Calculated properties

Within DFT-PBE, V2Fe2Cr2Si5 (space group Ibam, no. 72) is found to have a cell length a of 7.349 angstrom, a b-axis length of 15.19 angstrom and a unit-cell parameter c of 4.732 angstrom. alpha-GeS was studied in rev-vdW-DF2, where its cell length a equals 10.56 angstrom, its b-axis length equals 3.685 angstrom, its unit-cell parameter c equals 4.277 angstrom, its crystallographic density Dx equals 4.176 g/cc, its nearest-neighbor distance averaged over all atoms equals 2.460 angstrom and its shortest interatomic distance involving Ge equals 2.460 angstrom. Measurements on GeS (Pnma) find a = 10.494, b = 3.642, c = 4.305 Å (orthorhombic layered, single crystal, 300 K, single-crystal XRD, on the paper's own axes) and a density of 4.24 g/cm³ (orthorhombic). Within DFT-PBEsol, Al2InScN4 (space group Pm, no. 6) ((100) plane strained biaxially by +0.5%) is found to have a cell length a of 5.107 angstrom, a b-axis length of 3.308 angstrom, a unit-cell parameter c of 5.904 angstrom, a crystallographic density Dx of 4.491 g/cc, a nearest-neighbor distance averaged over all atoms of 1.948 angstrom and a min. Sc–1NN distance of 2.065 angstrom. Within PBE+D3(BJ), ZrCl3 (space group P6_3/mcm, no. 193) (under uniaxial strain of +1.5% in the [1-100] direction) is found to have a cell length a of 6.396 angstrom, a unit-cell parameter c of 6.005 angstrom, a crystallographic density Dx of 3.112 g/cc, a nearest-neighbor distance averaged over all atoms of 2.544 angstrom, a min. Zr–1NN distance of 2.543 angstrom and a distance from zirconium to the furthest atom in its first coordination sphere of 2.546 angstrom. Experimentally, unstrained ZrCl3 (hexagonal) has a density of 3 g/cm³. Experimentally, unstrained ZrCl3 (β-TiCl3 type, P63/mcm) has a = 6.38 Å (X-ray diffraction). Within PBE+U, Cr3Li2SbO8 (space group R-3m, no. 166) is found to have a cell length a of 6.009 angstrom and a unit-cell parameter c of 14.95 angstrom. Ga5Mo2 (space group P4/mbm, no. 127) was studied in DFT-PBE, where its cell length a equals 9.132 angstrom, its unit-cell parameter c equals 2.738 angstrom, its crystallographic density Dx equals 7.864 g/cc, its nearest-neighbor distance averaged over all atoms equals 2.701 angstrom, its min. Mo–1NN distance equals 2.691 angstrom and its distance from molybdenum to the furthest atom in its first coordination sphere equals 2.794 angstrom. Within DFT-PBEsol, HfMoN2 (space group C2/m) is found to have a cell length a of 12.46 angstrom, a b-axis length of 2.985 angstrom, a unit-cell parameter c of 7.642 angstrom, a crystallographic density Dx of 11.70 g/cc, a nearest-neighbor distance averaged over all atoms of 2.185 angstrom and a β angle of the conventional unit cell of 115.0 °. Within DFT-PBEsol, AlCo (space group P2_13, no. 198) ((111) plane strained biaxially by +1.5%) is found to have a cell length a of 4.572 angstrom, a crystallographic density Dx of 5.974 g/cc, a nearest-neighbor distance averaged over all atoms of 2.374 angstrom, a min. Al–1NN distance of 2.351 angstrom, a distance from aluminum to the furthest atom in its first coordination sphere of 2.863 angstrom and a lattice strain perpendicular to the (111) planes of -1.218 %. Measurements on unstrained AlCo (B2, Pm-3m) find a density of 6.14 g/cm³ (from lattice parameters). CuAu-type BiNa was studied in DFT-PBE, where its cell length a equals 3.443 angstrom, its unit-cell parameter c equals 4.910 angstrom, its crystallographic density Dx equals 6.619 g/cc and its nearest-neighbor distance averaged over all atoms equals 3.443 angstrom. As measured, it has a = 4.9 Å (L1_0, face-centred tetragonal cell) and a density of 6.65 g/cm³ (X-ray). Gd2SCl4 (space group C2/c, no. 15) was studied in PBE+U, where its cell length a equals 15.43 angstrom, its b-axis length equals 6.425 angstrom, its unit-cell parameter c equals 6.974 angstrom and its β angle of the conventional unit cell equals 98.00 °. Ga2Sc2Mg (space group P4/mbm, no. 127) ((001) plane strained biaxially by +1.5%) was studied in DFT-r2SCAN, where its cell length a equals 7.297 angstrom, its unit-cell parameter c equals 3.768 angstrom, its crystallographic density Dx equals 4.199 g/cc, its nearest-neighbor distance averaged over all atoms equals 2.715 angstrom, its min. Ga–1NN distance equals 2.534 angstrom and its distance from gallium to the furthest atom in its first coordination sphere equals 2.904 angstrom. When unstrained Ga2Sc2Mg (P4/mbm) is measured, a = 7.158, c = 3.917 Å (293 K, diffraction). 2H-SiC ((0001) plane strained biaxially by +0.75%) was studied in DFT-PBE, where its cell length a equals 3.113 angstrom, its unit-cell parameter c equals 5.064 angstrom, its crystallographic density Dx equals 3.133 g/cc, its nearest-neighbor distance averaged over all atoms equals 1.903 angstrom, its min. C–1NN distance equals 1.903 angstrom and its distance from carbon to the furthest atom in its first coordination sphere equals 1.908 angstrom. Experimentally, unstrained SiC (2H wurtzite, P63mc) has a density of 3.2 g/cm³ (single crystal, X-ray density, X-ray diffraction). Experimentally, unstrained SiC (α, hexagonal, P63mc) has a = 3.082, c = 5.039 Å. Within rev-vdW-DF2, GaInSbCl (space group P3m1, no. 156) (at p = 1 GPa) is found to have a cell length a of 3.597 angstrom, a unit-cell parameter c of 19.62 angstrom, a crystallographic density Dx of 5.161 g/cc, a nearest-neighbor distance averaged over all atoms of 2.739 angstrom, a min. Cl–1NN distance of 2.649 angstrom and a distance from chlorine to the furthest atom in its first coordination sphere of 2.820 angstrom. NbTa7C8 (space group C2/m, no. 12) was studied in DFT-PBE, where its cell length a equals 20.77 angstrom, its b-axis length equals 3.163 angstrom, its unit-cell parameter c equals 5.483 angstrom, its crystallographic density Dx equals 13.47 g/cc, its nearest-neighbor distance averaged over all atoms equals 2.233 angstrom and its β angle of the conventional unit cell equals 95.06 °. Within DFT (LDA), InGa3O6 (space group R3) (+3% biaxial strain in the (0001) plane) is found to have a cell length a of 5.243 angstrom, a unit-cell parameter c of 13.23 angstrom, a crystallographic density Dx of 6.645 g/cc, a nearest-neighbor distance averaged over all atoms of 1.970 angstrom, a min. O–1NN distance of 1.944 angstrom and a distance from oxygen to the furthest atom in its first coordination sphere of 2.271 angstrom. Co4GeSi3 (space group R3) was studied in DFT-PBEsol, where its cell length a equals 6.256 angstrom, its unit-cell parameter c equals 7.712 angstrom, its crystallographic density Dx equals 7.483 g/cc, its nearest-neighbor distance averaged over all atoms equals 2.313 angstrom, its min. Co–1NN distance equals 2.302 angstrom and its distance from cobalt to the furthest atom in its first coordination sphere equals 2.760 angstrom. CrVO2F4 (space group P31) was studied in PBE+U, where its cell length a equals 5.125 angstrom and its unit-cell parameter c equals 13.27 angstrom. Within rVV10, Sn4Ge4Te9S3 (space group P1) is found to have a cell length a of 7.769 angstrom, a b-axis length of 8.032 angstrom, a unit-cell parameter c of 10.69 angstrom, a crystallographic density Dx of 5.152 g/cc and a nearest-neighbor distance averaged over all atoms of 2.576 angstrom. Ba2ZrTiO6 (space group P4/mmm) (+1.6% uniaxial strain along [001]) was studied in DFT-PBEsol, where its cell length a equals 4.085 angstrom, its unit-cell parameter c equals 8.259 angstrom, its crystallographic density Dx equals 6.141 g/cc, its nearest-neighbor distance averaged over all atoms equals 2.179 angstrom, its min. Zr–1NN distance equals 2.043 angstrom and its distance from zirconium to the furthest atom in its first coordination sphere equals 2.164 angstrom. TiCoNi2Al2 (space group P3m1) (+3% biaxial strain in the (0001) plane) was studied in DFT-PBE, where its cell length a equals 4.232 angstrom, its unit-cell parameter c equals 5.021 angstrom, its crystallographic density Dx equals 5.931 g/cc, its nearest-neighbor distance averaged over all atoms equals 2.486 angstrom, its min. Al–1NN distance equals 2.490 angstrom and its distance from aluminum to the furthest atom in its first coordination sphere equals 2.988 angstrom. Al6V3Hf3C10 (space group P-3m1, no. 164) was studied in DFT-PBEsol, where its cell length a equals 3.263 angstrom, its unit-cell parameter c equals 25.96 angstrom, its crystallographic density Dx equals 6.729 g/cc and its nearest-neighbor distance averaged over all atoms equals 2.067 angstrom. Within DFT-r2SCAN, PbSiGe2 (space group P1) is found to have a cell length a of 4.154 angstrom, a b-axis length of 7.220 angstrom, a unit-cell parameter c of 7.328 angstrom, a crystallographic density Dx of 6.086 g/cc and a nearest-neighbor distance averaged over all atoms of 2.484 angstrom. Zn2CdMgS4 (space group P3m1, no. 156) ((0001) plane strained biaxially by +2%) was studied in DFT-r2SCAN, where its cell length a equals 4.015 angstrom, its unit-cell parameter c equals 12.78 angstrom, its crystallographic density Dx equals 3.685 g/cc, its nearest-neighbor distance averaged over all atoms equals 2.390 angstrom, its min. Zn–1NN distance equals 2.333 angstrom and its distance from zinc to the furthest atom in its first coordination sphere equals 2.419 angstrom. Mn2Rb2O3 (space group I2_13, no. 199) was studied in PBE+U, where its cell length a equals 8.760 angstrom. Within DFT-PBE, TaCoC2 (space group Pnma, no. 62) is found to have a cell length a of 4.425 angstrom, a b-axis length of 4.331 angstrom and a unit-cell parameter c of 8.343 angstrom. Hg3CdBr8 (space group P-42m, no. 111) ((001) plane strained biaxially by -2%) was studied in PBE+D3(BJ), where its cell length a equals 5.794 angstrom, its unit-cell parameter c equals 11.76 angstrom, its crystallographic density Dx equals 5.695 g/cc, its nearest-neighbor distance averaged over all atoms equals 2.648 angstrom, its min. Br–1NN distance equals 2.628 angstrom and its distance from bromine to the furthest atom in its first coordination sphere equals 2.663 angstrom. Co2NCl (space group P3m1, no. 156) was studied in DFT-PBE (remark: doubtful), where its cell length a equals 3.176 angstrom, its unit-cell parameter c equals 5.978 angstrom, its crystallographic density Dx equals 5.319 g/cc and its nearest-neighbor distance averaged over all atoms equals 1.948 angstrom. Within DFT-PBEsol, 2H-CuInO2 (space group P63/mmc) (+2% uniaxial strain along [0001]) is found to have a cell length a of 3.284 angstrom, a unit-cell parameter c of 11.77 angstrom, a crystallographic density Dx of 6.358 g/cc, a nearest-neighbor distance averaged over all atoms of 1.931 angstrom, a min. O–1NN distance of 1.845 angstrom and a distance from oxygen to the furthest atom in its first coordination sphere of 1.845 angstrom. Ni2TiSrSb2 (space group R3m, no. 160) was studied in DFT-PBE, where its cell length a equals 4.308 angstrom, its unit-cell parameter c equals 24.24 angstrom, its crystallographic density Dx equals 6.346 g/cc and its nearest-neighbor distance averaged over all atoms equals 2.560 angstrom. Within PBE+D3(BJ), Bi2Se3 (space group Pnma, no. 62) ((010) plane strained biaxially by -1.5%) is found to have a cell length a of 11.47 angstrom, a b-axis length of 4.162 angstrom, a unit-cell parameter c of 11.25 angstrom, a crystallographic density Dx of 8.099 g/cc, a nearest-neighbor distance averaged over all atoms of 2.813 angstrom and a min. Bi–1NN distance of 2.761 angstrom. Experiment gives Bi2Se3 (Pnma) a = 11.83, b = 4.09, c = 11.62 Å (diffraction, on the paper's own axes). Experiment gives unstrained Bi2Se3 (trigonal, R-3m) a density of 7.4 g/cm³. Within PBE+U, FeTlNiO4 (space group Pnma, no. 62) is found to have a cell length a of 9.784 angstrom, a b-axis length of 6.228 angstrom and a unit-cell parameter c of 5.403 angstrom. PtWS4 (space group P2/m, no. 10) (at p = 6 GPa) was studied in DFT-PBEsol, where its cell length a equals 4.845 angstrom, its b-axis length equals 3.313 angstrom, its unit-cell parameter c equals 6.193 angstrom, its crystallographic density Dx equals 8.477 g/cc, its nearest-neighbor distance averaged over all atoms equals 2.377 angstrom and its mean bond length between the W site and its 6 nearest neighbours equals 2.386 angstrom.